Within hybrid DFT (HSE06), triclinic Au2 Nb3 V1 (P-1) is found to have a mean density of states in a window of roughly ±0.4 eV centred on E_F of 0.516 states/eV per atom.
rhombohedral Ge3 Sn2 (R3m) was studied in BEEF-vdW, where its mean density of states in a window of roughly ±0.2 eV centred on E_F equals 0.050 states/eV per atom.
tetragonal Hg1 S2 Sn4 Te3 (I4/mmm) was studied in DFT (r2SCAN), where its calculated energy gap equals 0.00 eV.
monoclinic C1 F2 O1 S1 (P2_1/c) ((010)-plane biaxial strain: -2.25%) was studied in r²SCAN+D3(BJ), where its electron band mass equals 3.26 m₀.
monoclinic Mo1 Te8 Ti2 Zr1 (P2/m) was studied in r²SCAN+rVV10 (remark: doubtful), where its average volume per atom equals 28.1 Å³ per atom.
orthorhombic Al2 Ga1 Ge1 Rh1 Sc3 Sn1 (Ima2) was studied in DFT (r2SCAN), where its mean density of states in a window of roughly ±0.4 eV centred on E_F equals 0.333 states/eV per atom and its relative energy vs. Pm ordering equals 1.614 meV per atom.
trigonal Cl6 Li2 Re1 (P-31m) was studied in DFT (r2SCAN) (remark: not the ground state; doubtful), where its electron band mass equals 3.09 m₀.
tetragonal As1 Mn1 Ni2 (P4/mmm) ((001)-plane biaxial strain: -1.6%) was studied in PET-OMat-S (machine-learned potential), where its strain energy equals 2.783 meV per atom and its average in-plane normal stress (+ tensile, − compressive) equals -2.295 GPa.
Ga2SeSTe (Cc) was studied in DFT (LDA), where its strong-absorption edge at α = 10 × 10⁴ cm⁻¹ equals 2.394 eV, its R(589 nm) equals 29.86 %, its refractive index at 589 nm equals 3.377, its 589 nm extinction coefficient equals 0.317, its refractive index at 193 nm equals 1.759 and its 193 nm extinction coefficient equals 1.971.
orthorhombic Br1 I1 Sn1 (Pnma) (at the lattice parameters of SnClI) was studied in rVV10, where its hole effective mass m_h* harmonically averaged over directions equals 0.470 m₀, its Hill-averaged shear modulus G_H equals 12.72 GPa, its Young's modulus (Voigt–Reuss–Hill average) equals 33.34 GPa and its Poisson's ratio (Hill) equals 0.310.
monoclinic Cl2 Hf1 I4 Zr1 (C2) ((001)-plane biaxial strain: +2%) was studied in r²SCAN+D3(BJ), where its lattice parameter along the a axis equals 7.430 Å, its b equals 12.64 Å, its cell length c equals 6.270 Å, its density ρ equals 4.782 g cm⁻³, its average nearest-neighbor distance equals 2.707 Å and its shortest bond length from Hf to its first coordination sphere equals 2.509 Å.
Within HSE06@PBE, rhombohedral O8 Sr3 Ta2 (R-3m) (uniaxial strain ∥ [1-100]: -1%) (remark: doubtful: the cells may differ in a second way, such as a distortion that only some of them made, so their differences needn't come from the stated change) is found to have a calculated energy gap of 5.72 eV.
monoclinic Ni1 Si1 (C2) was studied in DFT (r2SCAN), where its mean density of states in a window of roughly ±0.4 eV centred on E_F equals 0.366 states/eV per atom and its relative energy vs. Pmmn ordering equals 184.8 meV per atom.
Within DFT (r2SCAN), rhombohedral Cu2 In2 Pd1 (R-3m) is found to have a bulk elastic modulus of 112 GPa.
cubic He (Im-3m) was studied in HSE06+D3, where its calculated E_g^dir equals 21.23 eV.
Within vdW-DF2, orthorhombic Ta1 Ti5 (Amm2) is found to have a mean density of states in a window of roughly ±0.2 eV centred on E_F of 1.469 states/eV per atom.
tetragonal Co8 Fe1 (I4/mmm) was studied in DFT (r2SCAN), where its heat of formation equals -0.03 eV/atom.
tetragonal Co4 Ta5 W1 (P4/mmm) was studied in DFT (r2SCAN) (remark: doubtful: a missing or small moment may come from starting with too little spin, or none), where its density ρ equals 15.10 g cm⁻³, its average nearest-neighbor distance equals 2.659 Å, its lattice parameter along the a axis equals 3.173 Å, its cell length c equals 14.47 Å and its average of the 8 shortest interatomic distances from the Co site equals 2.653 Å.
La2Fe4AsPN2 (Amm2) (spins ferromagnetic) was studied in DFT (PBEsol), where its mean density of states in a window of roughly ±0.4 eV centred on E_F equals 0.758 states/eV per atom.
trigonal F6 Li1 Ti1 Tl1 (P312) (under biaxial strain of +3% in the (0001) plane, other dimensions fixed) was studied in DFT (r2SCAN), where its strain energy equals 4.760 meV per atom and its average in-plane normal stress (+ tensile, − compressive) equals 2.104 GPa.
Within PET-OMAD-S (machine-learned potential), rhombohedral C1 Hf1 Si1 W1 (R3m) (external pressure of 5 GPa) (remark: doubtful: it relaxed to a cell whose proportions differ from the given one's by over 8%) is found to have an average volume per atom of 13.6 Å³ per atom.
triclinic O11 Sb4 Ta2 (P-1) was studied in DFT (r2SCAN), where its density ρ equals 6.822 g cm⁻³, its average nearest-neighbor distance equals 1.980 Å, its lattice parameter along the a axis equals 6.662 Å, its b equals 7.554 Å, its cell length c equals 10.09 Å and its mean distance between the Sb site and its first-shell neighbors equals 2.347 Å.
Within SevenNet-0 (machine-learned potential), monoclinic Ag7 Cu1 (C2/m) is found to have a bulk elastic modulus of 93 GPa.
Within MS-PBEl, trigonal Ag2 Ba1 P2 Sr1 (P-3m1) (remark: doubtful: the gap is so narrow that the bands may be inverted) is found to have an electron band mass of 0.53 m₀.
Within DFT (PBEsol), Na2Al2As3 (P21/c) (+2.4% biaxial strain in the (010) plane) is found to have a min. optical phonon freq. at Γ (imag. as negative) of 30.52 cm⁻¹.
Pt4S (P-421c) was studied in LAK (remark: doubtful: it includes the strain energy of another functional's geometry), where its heat of formation equals 0.12 eV/atom.
hexagonal Ba3 C3 N3 Rh1 (P6_3/m) was studied in DFT (r2SCAN), where its lattice parameter along the a axis equals 9.266 Å, its cell length c equals 5.813 Å, its density ρ equals 4.556 g cm⁻³, its average nearest-neighbor distance equals 1.756 Å, its shortest bond length from C to its first coordination sphere equals 1.231 Å and its longest C bond length in the first coordination shell equals 1.231 Å. Experiment gives it a = 9.233, c = 5.816 Å (293 K, synchrotron powder diffraction).
cubic Kr (Im-3m) (external pressure of 2 GPa) was studied in HSE06+D3, where its calculated E_g^dir equals 8.825 eV. In the lab, Kr (solid, Fm-3m) at ambient pressure shows a band gap of 11.61 eV.
tetragonal Al2 Ge1 Pt2 Ta1 (I4/mmm) was studied in HISS+SOC, where its calculated energy gap equals 0.00 eV.
orthorhombic Ga1 O6 Y3 (Cmc2_1) was studied in DFT (PBEsol), where its average volume per atom equals 13.0 Å³ per atom.
Within r²SCAN+D3(BJ), triclinic C20H20F6O4PS12 (P-1) (external pressure of 1 GPa) (remark: without LO-TO splitting) is found to have a highest phonon wavenumber at q = 0 (without LO–TO splitting) of 3180 cm⁻¹.
Within r²SCAN+D3(BJ), trigonal F6 Li2 Te1 (P-31c) (remark: doubtful: it includes the strain energy of another functional's geometry) is found to have an energy per atom referenced to the P-31m-ordered phase with 67% unlike pairs of 53.66 meV per atom.